InAlAgLiS₄ in No. 82, [001]–[100] shear strain: +2.25%; r2SCAN; CBM effective mass: 0.30 m₀
Xe in No. 229; TASK; CBM effective mass: 0.46 m₀
Bi₂O₂Se in No. 139, uniaxial strain ε = -1.5% along [100]; HSE06; CBM effective mass: 0.19 m₀ [observed: unstrained Bi2O2Se (I4/mmm): electron mass 0.37 m_e (along c)]
kyanite (Al₂SiO₅) in No. 2, (001) in-plane biaxial strain of +2%; PBEsol (remark: doubtful: a label or description may not fit the structure that was computed); CBM effective mass: 0.40 m₀